Simulation summary

With PBE, we obtain for trigonal Ba1 Mg4 Sb4 Sr1 (space group P-3m1) a calculated electronic band gap of 0.9 eV.
Calculations on cubic ordered InSb$_{0.25}$As$_{0.75}$ (space group P-43m) (biaxially strained by +1% in the (001) plane) with PBEsol yield a calculated electronic band gap of 0.0 eV.
Calculations on a sheet of HfZrS4 (+1.6% uniaxial strain along a shortest lattice vector) with LDA yield a calculated electronic band gap of 1.0 eV.
With PBEsol, we obtain for monoclinic Nb1 O5 Ta1 (space group Pm) a calculated electronic band gap of 1.8 eV.
With r2SCAN, we obtain for diamond (carbon) a calculated electronic band gap of 4.4 eV. Experiment gives it a band gap of 5.3 eV (diamond, 0 K).
Calculations on rhombohedral Co4 Ga1 Re2 Tl1 (space group R-3m) with r2SCAN (remark: not the ground state) yield a calculated electronic band gap of 0.0 eV.
Calculations on Sc2TaVO8 (space group I-4) (-3% biaxial strain in the (001) plane) with B3LYP yield a calculated electronic band gap of 4.3 eV.
With PBE, we obtain for an atomically thin sheet of Ga1 Sb1 Se2 Te1 a calculated electronic band gap of 0.2 eV.
With PBEsol, we obtain for trigonal ordered Si$_{2.5}$Ge$_{0.5}$C$_2$ (space group P3m1) (at 8 GPa) a calculated electronic band gap of 0.0 eV.
Calculations on Tl2ClI (space group Amm2) with HSE06 yield a calculated electronic band gap of 2.2 eV.
With PBE, we obtain for monoclinic Cd4 S1 Se2 Te1 (space group Pm) (-1.5% [010] uniaxial strain) a calculated electronic band gap of 0.2 eV.
With HSE06, we obtain for monoclinic As4 Li7 Nb1 (space group C2/c) a calculated electronic band gap of 2.0 eV.
With rev-vdW-DF2, we obtain for monoclinic Ge2 S1 Se3 Sn2 (space group Pm) (at 3 GPa) a calculated electronic band gap of 0.3 eV.
With optB88-vdW, we obtain for orthorhombic Co1 Fe1 Ni1 Pt1 (space group Pmmm) (biaxially strained by -1.6% in the (010) plane) a calculated electronic band gap of 0.0 eV.
With PBEsol, we obtain for Si2CN4 (space group Aea2) (+2.4% biaxial strain in the (001) plane, other dimensions held) a calculated electronic band gap of 4.2 eV.
With PBEsol, we obtain for tetragonal YTaO$_4$ (yttrium orthotantalate) (space group P-4m2) (at 9 GPa) a calculated electronic band gap of 2.3 eV. Experiment gives YTaO4 (phase not stated) an optical gap of 5.1 eV (undoped, absorption and luminescence spectra).
With PBE0@PBE, we obtain for monoclinic Al2 As2 Ga1 P1 (space group Cm) a calculated electronic band gap of 2.7 eV.
With HSEsol, we obtain for orthorhombic O6 Sn2 Ti1 Zr1 (space group Amm2) a calculated electronic band gap of 2.7 eV.
Calculations on Pb2HfTiO6 (space group R3m) with PBE yield a calculated electronic band gap of 2.6 eV.
With HSE06@PBE, we obtain for Sb4S3Se3 (space group Pmc21) (+2.4% uniaxial strain along [001]) (remark: doubtful: the step to a band edge, which was taken from another method's bands, may not hold here) a calculated electronic band gap of 1.3 eV. When Sb4S3Se3 (alloy, Pnma) is measured, the band gap is 1.33 eV (nanostructure, optical absorption).
With PBE, we obtain for orthorhombic CaTiO$_3$ (calcium titanium trioxide) (space group Amm2) a calculated electronic band gap of 2.3 eV. In the lab, CaTiO3 (Pnma) shows a band gap of 3.3 eV (powder, diffuse reflectance).
Calculations on rhombohedral Ag1 Br1 Cl1 Na1 (space group R3m) with WC yield a calculated electronic band gap of 2.1 eV.
With HSE06@PBE, we obtain for monoclinic ordered Ge$_{0.5}$Si$_{0.5}$O$_2$ (space group Cm) (under biaxial strain of -3% in the (100) plane, other dimensions fixed) a calculated electronic band gap of 6.1 eV.
With PBEsol, we obtain for CsKSiF6 (space group F-43m) (+0.75% uniaxial strain along [110]) a calculated electronic band gap of 7.1 eV.